Computed values

| Compound | Space group | System | measured | Functional | Result |
|---|---|---|---|---|---|
| monoclinic barium molybdate(VI) (BaMoO4) | #11 | - | BaMoO4 (I41/a): volume = 16.67 Å³/atom (298 K, diffraction) | r2SCAN meta-GGA | volume per atom 17.3 Å3/atom |
| tetragonal NiCr2Te4 | #141 | Cr-site Mn (MnCr), substituted fraction x = 1/8 | - | DFT (PBEsol) | DOS within ~0.4 eV of EF 0.554 states/eV per atom; near-EF spin polarization 17.32 %; total spin moment ms of the cell 20.68 μ_B; maximum atom-resolved spin moment 3.147 μ_B |